Simulation summary

* MgCu<sub>3</sub>H [Pm-3m, No. 221]: DFT (r2SCAN) volumetric mass density 6.58 g/cm^3, ΔE vs. competing phases 197 meV atom⁻¹, energy of cohesion 3.07 eV atom⁻¹, density of states at the Fermi energy 0.22 per eV per atom
* LiNbN2 [I41/amd]: DFT (r2SCAN) total magnetic moment per atom 0.00 μB/atom
* Sc<sub>4</sub>Rh<sub>3</sub>Ir [I4/mmm, No. 139], (116)-oriented surface: DFT (r2SCAN) E<sub>surf</sub> 1.99 J/m^2
* Cu<sub>2</sub>BeSnTe<sub>4</sub> [I-4, No. 82]: HSE06+D3 theoretical VBM–CBM gap 0.91 eV
* Mg<sub>2</sub>Rh<sub>2</sub>B [Cmce, No. 64]: DFT (r2SCAN) ΔE vs. competing phases 33 meV atom⁻¹
* Be2SiO4 [I-42d]: DFT (r2SCAN) atomic volume 8.1 Å³ per atom [experiment: Be2SiO4 (R-3): volume = 8.75 Å³/atom (298 K, diffraction)]
* HfBeSi [Pmmm, No. 47]: optB86b-vdW volumetric mass density 8.46 g/cm^3, ΔE vs. competing phases 97 meV atom⁻¹, density of states at the Fermi energy 0.11 per eV per atom
* CuAgP<sub>4</sub> [P2<sub>1</sub>, No. 4]: hybrid DFT (HSE06) theoretical VBM–CBM gap 1.47 eV
* CsRbAl<sub>6</sub>Ge<sub>2</sub>Sb<sub>4</sub> [Pm, No. 6]: Slack's formula on r2SCAN's elastic constants Slack-model lattice thermal conductivity κ<sub>L</sub> at room temperature 1.6 W/(m·K)
* CaLuB<sub>3</sub>O<sub>7</sub> [Cmm2, No. 35]: DFT (r2SCAN) B<sub>0</sub> 203 GPa
* Bi<sub>2</sub>Ti<sub>2</sub>O<sub>7</sub> (bismuth pyrotitanate) [Cc, No. 9]: r2SCANh clamped-ion dielectric permittivity ε(∞) 5.94, wavenumber of the lowest optical phonon at the Γ point 29 cm-1, max. Gamma-point phonon frequency (incl. LO/TO splitting) 827 cm-1
* SnGe2O6 [P42/mnm], temperature: 300: Boltzmann equation in r2SCAN r2SCAN BTE lattice thermal conductivity at room temperature, averaged over x, y and z 24.42 W/(m·K), minimum over directions of the r2SCAN lattice thermal conductivity (LTC) at room temperature 22.7 W/(m·K), lattice thermal conductivity anisotropy ratio κ<sub>max</sub>/κ<sub>min</sub> at room temperature (BTE, r2SCAN) 1.23, r2SCAN BTE mode-averaged phonon linewidth normalized by frequency at room temperature 0.99 %, relative coherence contribution to the lattice thermal conductivity at room temperature (BTE, r2SCAN) 2.03 %
* PbLaBi<sub>3</sub>Nb<sub>2</sub>O<sub>11</sub>Te [C2/m, No. 12], (102)-oriented surface: DFT (r2SCAN) E<sub>vac</sub> − E<sub>F</sub> 4.44 eV
* Na2CoF4 [Pbam]: DFT (r2SCAN) E<sub>form</sub> -2.67 eV atom⁻¹
* LaCo<sub>3</sub>O<sub>6</sub> [Cmcm, No. 63]: DFT (r2SCAN) volumetric mass density 5.94 g/cm^3, ΔE vs. competing phases -16 meV atom⁻¹, energy of cohesion 5.48 eV atom⁻¹
* Pb<sub>3</sub>Te<sub>2</sub>Se [P-3m1, No. 164]: r2SCAN+rVV10 atomic volume 32.3 Å³ per atom
* bixbyite In2O3 [Ia-3]: r2SCANh clamped-ion dielectric permittivity ε(∞) 4.06, wavenumber of the lowest optical phonon at the Γ point 100 cm-1, max. Gamma-point phonon frequency (incl. LO/TO splitting) 633 cm-1 [experiment: electronic permittivity = 4.5]
* HgTe6 [C2]: r2SCAN+rVV10 highest principal lattice thermal conductivity (LTC) at room temperature from an r2SCAN phonon BTE calculation 0.66 W/(m·K)
* CrC<sub>2</sub>O<sub>4</sub>F<sub>6</sub> [R-3m, No. 166]: r2SCAN+rVV10 E<sub>form</sub> -1.79 eV atom⁻¹
* La<sub>8</sub>Mg [I4/mmm, No. 139]: DFT (PBEsol) E<sub>form</sub> 0.00 eV atom⁻¹
* NaCaTi<sub>2</sub>W<sub>2</sub>FeCo<sub>3</sub>As<sub>6</sub> [Pm, No. 6], temperature: 300: DFT (r2SCAN) phonon thermal conductivity along the c axis at room temperature from r2SCAN Boltzmann transport calculations 2.47 W/(m·K)
* AlSiP [P3m1, No. 156]: r2SCAN+rVV10 modulus of rigidity (G) 55 GPa, E 139 GPa
* Al<sub>6</sub>As<sub>4</sub>O<sub>15</sub> [P-1, No. 2]: hybrid DFT (HSE06) theoretical VBM–CBM gap 5.06 eV
* CaFeB4 [Pbam]: DFT (r2SCAN) volumetric mass density 4.09 g/cm^3, ΔE vs. competing phases 48 meV atom⁻¹, energy of cohesion 5.60 eV atom⁻¹, density of states at the Fermi energy 0.02 per eV per atom
* BeCO<sub>3</sub> (beryllium carbonate) [P4<sub>1</sub>22, No. 91], temperature: 300, grain: 20: Boltzmann equation in r2SCAN r2SCAN BTE lattice thermal conductivity at room temperature, averaged over x, y and z 4.61 W/(m·K), smallest principal value of the lattice thermal conductivity tensor at room temperature from the Boltzmann transport equation with r²SCAN 2.69 W/(m·K), lattice thermal conductivity anisotropy ratio κ<sub>max</sub>/κ<sub>min</sub> at room temperature (BTE, r2SCAN) 2.08, r2SCAN BTE mode-averaged phonon linewidth normalized by frequency at room temperature 3.51 %, relative coherence contribution to the lattice thermal conductivity at room temperature (BTE, r2SCAN) 10.03 %, isotropically averaged lattice contribution to the thermal conductivity for a crystallite size of 20 nm at room temperature (DFT, r2SCAN) 3 W/(m·K)
* Ho<sub>2</sub>Cu<sub>2</sub>In [P4/mbm, No. 127]: DFT (r2SCAN) (remark: 4f moments left out) total magnetic moment per atom 0.00 μB/atom
* Ga2AlP3 [P3m1]: PBEsol, with the gap widened to HSE06's ion-clamped dielectric constant (E<sub>g</sub> increased to the HSE06 value) 9.0, static dielectric constant with the band gap corrected to the HSE06 value 11.2
* NaAlTi<sub>7</sub>O<sub>16</sub> [Pmm2, No. 25]: B3LYP (remark: without LO-TO splitting) ω<sub>max</sub>(Γ) 829 cm-1
* Ag3SnGe3SiP6 [Cm], (130) surface: r2SCAN+rVV10 (remark: may be polar) E<sub>surf</sub> 1.03 J/m^2
* CoAlSi<sub>6</sub> [R-3, No. 148], (10-11)-oriented surface, ISPIN = 1: DFT (r2SCAN) E<sub>surf</sub> 1.31 J/m^2
* ZrNH [Pnma]: HSE06 with spin-orbit coupling where it matters, at 300 K hole density-of-states effective mass (HSE06) 0.41 m0
* MoO<sub>3</sub> (molybdic anhydride) [P-1, No. 2], wavelength: 355, thickness: 2000, diameter: 50, bias: 3, gap: HSE06, bands: semilocal: HSE06, with r2SCAN's spin-orbit correction theoretical photodiode band gap 2.91 eV